Computed values

crystal; space group; system; theory; remark; result; observed
AlIn2PSb2; Cm; (001) biaxial strain, ε = +1.6%; PET-OMAD-S (machine-learned potential); -; "strain energy 3.470 meV atom⁻¹; average in-plane normal stress (+ tensile, − compressive) 1.189 GPa"; -
magnesium metagermanate; R32; -; GGA-PBE; -; V/N 10.0 Å^3/atom; MgGeO3 (C2/c): volume = 10.88 Å³/atom (293 K, diffraction)
ordered Sc0.4In0.4Al0.2N; R3m; uniaxially strained by -0.75% along [0001]; LAK; -; electron effective mass m* 0.52 m_0; -
B4 magnesium monosulfide; -; -; PET-MAD-S 1.6 (machine-learned potential); -; V/N 22.7 Å^3/atom; MgS (Fm-3m): volume = 17.61 Å³/atom (diffraction)
FeNi3; Pmmm; -; DFT-LDA; -; "density of states N(E) averaged over approximately E_F ± 0.2 eV 1.063 states/eV per atom; avg. Fermi velocity v_F 2.648 10⁵ m/s; spin polarization around the Fermi energy -61.10 %; maximum spin magnetic moment on a single atom 2.523 Bohr magnetons"; Fe0.25Ni0.75 (Pm-3m): ordered moment = 3.1 μB (single crystal, for Fe, 300 K, atomically ordered, neutron scattering)
F6HfMn; Fm-3m; -; DFT-LDA; -; maximum spin magnetic moment on a single atom 4.619 Bohr magnetons; -
ordered Mo0.25W0.75Te2; Imm2; uniaxially strained by -0.75% along [001]; rev-vdW-DF2; doubtful; hole effective mass m_h* harmonically averaged over directions 0.530 m_0; -
CN2Nb6; P-3m1; (0001) biaxial strain, ε = -3%; r2SCAN meta-GGA; -; out-of-plane strain normal to (0001) 2.762 %; -
N3NbZr2; I4/mmm; uniaxially strained by +1.5% along [001], zero transverse strain; vdW-DF2; -; density of states N(E) averaged over approximately E_F ± 0.2 eV 0.412 states/eV per atom; -
Cr2Si6Ti; C222; -; rSCAN; doubtful: it includes the strain energy of another functional's geometry; ΔH_f -0.27 eV atom⁻¹; -
Fe4SnGe7; Amm2; -1% biaxial strain in the (100) plane; DFT-LDA; -; "density of states N(E) averaged over approximately E_F ± 0.4 eV 0.567 states/eV per atom; spin polarization around the Fermi energy -31.47 %; maximum spin magnetic moment on a single atom 1.396 Bohr magnetons"; -
ordered Sn0.5Ge0.5O2; -; isolated sheet, +1.6% uniaxial strain along the shortest lattice vector, other dimensions fixed; PET-MAD-S 1.6 (machine-learned potential); -; minimum optical phonon frequency ω_min at the Γ point (imaginary modes negative) 126.9 cm^-1; -